DFT results

(010) HfZrO4 surface (Pc, No. 7), 5.2 Å film; rev-vdW-DF2 (remark: doubtful: it includes the strain energy of another functional's geometry); surface energy per unit area 1.41 J m⁻²
Mg3H4Se5 (P-3m1), neutral Cu interstitial, 36-atom cell, from the pure elements; PBE+D3 (remark: doubtful: it includes the strain energy of another functional's geometry); formation energy 2.18 eV
(100) SrSnP surface (P4/nmm, No. 129), 8.6 Å film; GGA-PBEsol; surface energy per unit area 0.77 J m⁻²
Ga7AsSb6 (Cm, No. 8); r²SCAN+rVV10 (remark: doubtful); electronic DOS in a window of about ±0.4 eV centered on the Fermi energy 0.025 states/eV per atom
Ti2Cu (I4/mmm, No. 139); vdW-DF-C09 (remark: doubtful: it includes the strain energy of another functional's geometry); heat of formation -0.11 eV atom⁻¹ [lab value: formation enthalpy -24.6 kJ/mol (calorimetry)]
W3MoSe8 (P-6m2), neutral Se vacancy (site 3 of 4), 36-atom cell; HSE06@PBE; calculated widest gap in the density of states around E_F 1.223 eV; calculated E_LUMO − E_HOMO 1.223 eV
hydrophilite (CaCl2), Te_Cl, 1 in 16; PBE+D3(BJ); net magnetic moment of the simulation cell (spin only) 1 Bohr magnetons; largest local magnetic moment (spin contribution) 0.851 Bohr magnetons
(10-10) SnO2 surface (P3121, No. 152), 10.6 Å film; GGA-PBE (remark: doubtful: it includes the strain energy of another functional's geometry); surface energy per unit area 0.20 J m⁻²
zinc-blende GaSb (F-43m); PET-MAD-S 1.6 (machine-learned potential); heat of formation -0.24 eV atom⁻¹ [lab value: formation enthalpy -43.9 kJ/mol (zincblende, 300 K)]
WZ AlAs, neutral Al_As, 36-atom cell; PBE+D3(BJ) (remark: doubtful); net magnetic moment of the simulation cell (spin only) 0.349 Bohr magnetons; largest local magnetic moment (spin contribution) 0.028 Bohr magnetons
α-Si3N4 (P31c, No. 159), S_N (site 3 of 4), 1 in 16; GGA-PBEsol (remark: doubtful: it includes the strain energy of another functional's geometry); ΔE_sub 4.95 eV
BiSbSeTe2, neutral Se_Sb in a sheet, 20-atom cell, from the pure elements; GGA-PBEsol; formation energy 1.26 eV
(11-20) AlV surface (P-6m2, No. 187), 4.1 Å film; GGA-PBE; calculated energy gap 0.00 eV
MgZn3O4 (Cm), (010) surface, 6.5 Å film; RPBE (remark: doubtful: it includes the strain energy of another functional's geometry); surface energy per unit area 1.12 J m⁻²
MgCdZnTe3 (P3m1, No. 156); MACE-MPA-0 (machine-learned potential); heat of formation -0.61 eV atom⁻¹
Zn3CdTe4 (Pm-3m, No. 221); PBE+D3(BJ); electronic DOS in a window of about ±0.4 eV centered on the Fermi energy 0.406 states/eV per atom